Within a Pourbaix diagram (r²SCAN, with tabulated energies of ions and oxides), Ca6MgCu22 [Fm-3m] (pH: 7) is found to have a ΔG_pbx (pH 7, 0.4 V) of 1.33 eV atom⁻¹, a fraction of atoms, not counting oxygen and hydrogen, that pass into solution or the gas phase at pH 7 and a potential of 0.4 V of 24 % and a Pilling–Bedworth ratio for the O-containing solids formed at pH 7 and 0.4 V of 0.0.